Calculated properties

crystal	space group	case	lab value	theory	remark	result
γ-molybdenum monocarbide	-	(112̄0)-oriented surface, 10.2 Å thick film	MoC (phase not stated): work function = 3.8 eV	DFT-PBE	-	workfunction 4.2 eV
L11 NiCu	-	-	-	DFT-PBEsol	-	lattice constant a 2.472 Å; cell length c 12.21 Å; mass density 9.425 g cm⁻³; average distance from each atom to its closest neighbor 2.472 Å; smallest interatomic separation 2.472 Å
YSc₂Al₃N₆ (yttrium scandium aluminum nitride)	C2	neutral N self-interstitial, cell size N_atoms = 36	-	DFT-PBEsol	-	maximum displacement of a host atom from its unrelaxed position 0.650 Å
TiS₂ (titanium(IV) sulfide)	P3̄m1	-	volume = 18.96 Å³/atom (diffraction)	PBE+D3(BJ)	-	V/N 18 Å³/atom
BiAs2SbSe3Te3	-	sheet	-	revPBE	doubtful	electron affinity 4.5 eV
Cd2SeTe	P3m1	As substituting for Te, 1 in 9	-	DFT-PBEsol	doubtful: it includes the strain energy of another functional's geometry	substitution energy 1.3 eV
TiPt₃SSe₇	Pm	neutral Pt vacancy defect (next to 2 S and 4 Se), 24-site supercell, all Δμ = 0 relative to the elemental phases	-	PBE+D3(BJ)	-	formation energy E_f 3.0 eV
InGa5PAs5	P3m1	Si substituting for As (site 4 of 5), 1 in 15	-	DFT-PBEsol	doubtful	substitution energy 1.1 eV
β-gallium(II) selenide	P6₃/mmc	nanosheet, 1L nanosheet	GaSe (phase not stated): electron affinity = 3.35 eV	PBE+D3(BJ)	-	electron affinity 3.8 eV
HfTi7Si8	Pm	V substituting for Ti (site 7 of 7), 1 in 14	-	DFT (r2SCAN)	-	lattice constant a 5.012 Å; lattice constant b 3.646 Å; cell length c 13.06 Å; ⟨dNN⟩ (dopant site, 7-fold coordination) 2.591 Å; volumetric strain based on volume per atom -0.779 %
wurtzite magnesia	P6₃mc	(112̄0)-oriented surface, 8.3 Å thick film	MgO (Fm-3m): surface energy = 1.2 J/m² (single crystal, solid-vapour)	vdW-DF-C09	doubtful: it includes the strain energy of another functional's geometry	surface energy 1.7 J m⁻²
ordered Ga₀.₅Al₀.₅As	Cm	-	-	revPBE+D3(BJ)	doubtful: it includes the strain energy of another functional's geometry	formation energy -0.3 eV per atom
Cd2MgZnSn4O12	R3	-	-	DFT-PBEsol	doubtful: it includes the strain energy of another functional's geometry	formation energy referenced to the R3 phases of CdZnSn₂O₆ and CdMgSn₂O₆ 0.294 meV atom⁻¹
BN (boron nitride)	P6̄m2	nanosheet, 5-layer stack	BN (cubic, F-43m): electron affinity = -0.3 eV	r2SCAN+rVV10	-	electron affinity 1.1 eV
Ti₂GeO₆	C2	-	-	rigid-ion Morse (force field)	-	V/N 18 Å³/atom
HgCd2S2Se	P3m1	-	-	Stillinger-Weber (force field)	-	V/N 26 Å³/atom
half-Heusler copper manganese antimonide	-	As at the Sb position, on 1 of 8 sublattice sites	-	DFT (r2SCAN)	not the ground state	DOS near EF (about ±0.4 eV) 0.305 states/eV per atom; spin polarisation in the vicinity of the Fermi level -3.61 %; net spin magnetisation per cell 37.79 Bohr magnetons; maximum site-projected spin moment 4.284 Bohr magnetons
titania-II	-	-	TiO2 (Pbcn): optical gap = 3.18 eV (nanostructure, roughly, taken as an indirect gap, at an unstated temperature, by EELS and diffuse reflectance, on a nanocrystalline powder)	SCAN	-	calculated maximum bandgap in the neighbourhood of the Fermi energy 3.011 eV; calculated HOMO-LUMO energy gap ΔEHL 3.011 eV
TiAu4	I4/m	-	-	SevenNet-0 (machine-learned potential)	-	V/N 17 Å³/atom
SnPbGe2	P3m1	(11-20) surface, 4.5 Å film	-	DFT-PBE	-	surface energy 0.4 J m⁻²
zuktamrurite (iron diphosphide)	-	(010)-oriented surface, 16.8 Å thick film	-	DFT-PBEsol	doubtful	workfunction 5.2 eV
β-trisilicon tetranitride	P6₃/m	neutral Si self-interstitial, cell size N_atoms = 28	-	DFT-PBE	-	maximum displacement of a host atom from its unrelaxed position 0.274 Å
Sn₂Re₂AsS₇	Cm	middle impurity pair	-	PBE+D3(BJ)	-	DOS near EF (about ±0.4 eV) 0.284 states/eV per atom; E_int of the pair (< 0 for attraction) 0.165 eV
CaZrSb₂ (calcium zirconium antimonide)	R3̄m	-	-	SevenNet-0 (machine-learned potential)	-	V/N 29 Å³/atom